First-principles data

Task: estimate the PBEsol result for Ge1 O8 Sn3 in C2/m, No. 12 (+1.5% (010) biaxial strain).
Answer: a-axis lattice constant 9.451 Å, lattice parameter b 6.217 Å, lattice constant c 4.782 Å, ρ 6.581 g/cc, mean nearest-neighbour distance 1.977 Å and shortest Sn–neighbor distance in the first coordination shell 2.031 Å

Task: estimate the PBE result for B2NP in R3m (+2% biaxial strain in the (0001) plane).
Answer: ε⊥ (normal to the (0001) plane) -0.455 %

Q: What does PBE give for Ge1 N4 Si1 Zn2 in P2₁, No. 4?
A: The theoretical band gap is 2.54 eV.

Q: What does LDA give for I2 S1 in P4₂/mnm, No. 136 (constrained to the SeI₂ lattice)?
A: The directional harmonic mean hole mass ⟨1/mh*⟩⁻¹ is 1.297 m₀, the modulus of rigidity (Hill average) is 3.86 GPa, the E_Hill is 9.96 GPa, the elastic modulus C11 is 7.81 GPa and the elastic modulus C12 is 6.09 GPa.

Q: What does PBE give for AlNbO4 in P-4m2 (remark: doubtful)?
A: The CBM effective mass is 0.72 m₀.

Q: What does PBEsol give for Ga1 Ge1 H1 Sr1 in P3m1, No. 156 (+1% (10-10) biaxial strain)?
A: The theoretical band gap is 0.31 eV.

Q: What does LDA give for Zn4Se3Te in P3m1?
A: The volume is 23.2 Å3/atom.

Task: estimate the PBEsol result for rhombohedral GeTe (+1.5% (0001) biaxial strain).
Answer: ε⊥ (normal to the (0001) plane) -1.350 %

Task: estimate the PET-MAD-S 1.6 (machine-learned potential) result for As4 Ge2 Sr3 in P2₁/c, No. 14 (-1% (001) biaxial strain).
Answer: volume 27.3 Å3/atom
In the lab, unstrained As4 Ge2 Sr3 (P21/c) shows a volume of 27.21 Å³/atom (diffraction).

Task: estimate the PBE result for Al4 As1 Sb3 in Amm2, No. 38 (-0.8% (001) biaxial strain).
Answer: a-axis lattice constant 4.288 Å, lattice parameter b 8.574 Å, lattice constant c 12.30 Å, ρ 4.026 g/cc, mean nearest-neighbour distance 2.592 Å and shortest Al–neighbor distance in the first coordination shell 2.529 Å

Q: What does GLLB-SC give for Ge2 Sc2 Te5 in P-3m1, No. 164?
A: The directional harmonic mean hole mass ⟨1/mh*⟩⁻¹ is 0.566 m₀.

Task: estimate the r2SCAN result for C1 Si4 Sn3 in Pm, No. 6 (+2.4% strain along the [100] axis, no transverse cell relaxation).
Answer: DOS within ~0.2 eV of EF 0.199 states/eV per atom, elastic strain energy 5.002 meV/atom and uniaxial stress (+ tensile, − compressive) 3.026 GPa

Q: What does PBE give for As1 Nb2 P1 in Imm2, No. 44 (under uniaxial strain of -1% in the [001] direction)?
A: The volume is 16.8 Å3/atom.

Q: What does PET-OMAD-S (machine-learned potential) give for InBN2 in R3m (remark: without LO-TO splitting)?
A: The maximum zone-center phonon frequency (no LO-TO splitting) is 1143 1/cm.

Task: estimate the SevenNet-0+D3(BJ) (machine-learned potential) result for Bi4Sb2Te5Se in P3m1 (remark: without LO-TO splitting).
Answer: maximum zone-center phonon frequency (no LO-TO splitting) 157 1/cm

Q: What does PET-OMAD-S (machine-learned potential) give for C1 Hf3 N2 in P2₁/m, No. 11 (-2% (001) biaxial strain)?
A: The volume is 11.4 Å3/atom.

Q: What does PBEsol give for As1 Zr1 in Fm-3m, No. 225?
A: The volume is 19.8 Å3/atom.
Experimentally, As1 Zr1 (P63/mmc) has a volume of 20.16 Å³/atom (diffraction).

Q: What does r2SCAN+D3(BJ)-ATM give for Al1 C4 Si1 Ti6 in P-6m2, No. 187 (remark: doubtful: the average over energy may be far from the value at the Fermi level itself, and can even change the other way)?
A: The DOS within ~0.4 eV of EF is 0.298 states/eV per atom.

Task: estimate the PBE result for Li2 Nb1 O6 Ta1 in R-3, No. 148 (under 8 GPa).
Answer: CBM effective mass 0.66 m₀

Q: What does r2SCAN give for MgCd2ZnTe4 in Pm (at 4.5 GPa)?
A: The CBM effective mass is 0.14 m₀.

Q: What does PBE+D3(BJ) give for Bi1 Sb1 Se4 in P-6m2, No. 187?
A: The theoretical band gap is 0.00 eV.

Task: estimate the PBE result for Cs2 Cu1 F6 Pd1 in Fm-3m, No. 225.
Answer: volume 16.2 Å3/atom

Q: What does r2SCAN give for Hf1 Nb3 O3 Se5 in Pmm2, No. 25 (remark: doubtful: it includes the strain energy of another functional's geometry)?
A: The heat of formation is -1.61 eV atom⁻¹.

Q: What does PBE give for B2 IrGa (remark: doubtful: differences from other cells or methods may come from unequal k-meshes, smearings or other settings)?
A: The modulus of rigidity (Hill average) is 52.20 GPa, the E_Hill is 145.0 GPa, the elastic modulus C11 is 277.5 GPa, the elastic modulus C12 is 188.0 GPa, the elastic modulus C44 is 57.88 GPa and the νH is 0.389.